- ScV0.5As0.5O4 in I41/amd, random alloy: r2SCAN energy of formation -2.81 eV/atom
- Bi2Se2S in Pnma: r2SCAN+rVV10 energy of formation -0.44 eV/atom
- ZrIr0.25Pd0.75Ge in Pnma, random mixed crystal: r2SCAN energy of formation -0.94 eV/atom
- EuAuAs in P6_3/mmc: r2SCAN energy of formation -1.06 eV/atom
- Cu(ClO4)2·8H2O in P2_1/c: r2SCAN+rVV10 energy of formation -0.77 eV/atom
- Zr3ON in R-3: r2SCAN energy of formation -1.95 eV/atom
- Ba8V7O22 in C2/m: r2SCAN+U energy of formation -2.96 eV/atom
- BaTi0.095Sn0.905O3 in Pm-3m, random alloy: r2SCAN energy of formation -2.55 eV/atom
- schmitterite (UTeO5): r2SCAN+rVV10 energy of formation -2.38 eV/atom; vs experiment: formation enthalpy = -1605 kJ/mol (298.15 K, National Bureau of Standards evaluation of thermochemical measurements)
- CdS0.364Se0.636 in P6_3mc, random mixed crystal: r2SCAN+rVV10 energy of formation -0.74 eV/atom
- Pd3P2S8 in P-3m1: r2SCAN+rVV10 energy of formation -0.38 eV/atom
- Y0.625Ca0.375TiO3 in Pnma, random mixed crystal: r2SCAN+U energy of formation -3.54 eV/atom
- Pt3Ge0.5Ga0.5 in I4/mcm, random alloy: r2SCAN (remark: The cell didn't keep the structure that is given, since the atoms of one kind of site moved 0.10 Å together, so its values are those of a distorted form) energy of formation -0.40 eV/atom
- GaTaBr6 in C2/m: r2SCAN+rVV10 energy of formation -0.90 eV/atom
- CdSn0.65Ge0.35As2 in I-42d, random mixed crystal: r2SCAN+rVV10 energy of formation -0.16 eV/atom
- Ti2.5V2.5Te4 in I4/m, random mixed crystal: r2SCAN energy of formation -0.63 eV/atom
- Y0.75La0.25B4 in P4/mbm, random alloy: r2SCAN energy of formation -0.64 eV/atom
- RhPoBr in C2/m: r2SCAN+rVV10 energy of formation -0.42 eV/atom
- C10H8MnN6O4S2 in P-1: r2SCAN+rVV10 energy of formation -0.07 eV/atom
- Ba5Nb3TaO15 in P-3m1, random mixed crystal: r2SCAN energy of formation -3.24 eV/atom
- CuAl0.375Ga0.625Te2 in I-42d, random mixed crystal: r2SCAN+rVV10 energy of formation -0.35 eV/atom
- KGaGe2F8 in P-1: r2SCAN+rVV10 energy of formation -2.60 eV/atom
- CuGaTeSe in I-42d, random mixed crystal: r2SCAN+rVV10 energy of formation -0.42 eV/atom
- Sr-åkermanite (Sr2MgSi2O7) in P-42_1m: r2SCAN energy of formation -3.25 eV/atom; vs experiment: formation enthalpy = -921.74 kcal/mol (298 K)
- SrIn2NpCl8 in P2/m: r2SCAN+rVV10 energy of formation -1.96 eV/atom
- ZrTe1.5S1.5 in P2_1/m, random mixed crystal: r2SCAN+rVV10 energy of formation -1.07 eV/atom
- SrRh1.5Ir0.5 in Fd-3m, random mixed crystal: r2SCAN energy of formation -0.29 eV/atom
- ZnMn4O8 in R-3m: r2SCAN energy of formation -1.90 eV/atom
- ZnGe0.5Si0.5As2 in I-42d, random mixed crystal: r2SCAN energy of formation -0.25 eV/atom
- GdGa0.625Sc0.375O3 in Pnma, random mixed crystal: r2SCAN energy of formation -3.25 eV/atom
- CuIn0.625B0.375Se2 in I-42d, random mixed crystal: r2SCAN energy of formation -0.37 eV/atom
- CaO2 in Pna2_1: r2SCAN energy of formation -2.16 eV/atom; vs experiment: CaO2 (I4/mmm): formation enthalpy = -157.5 kcal/mol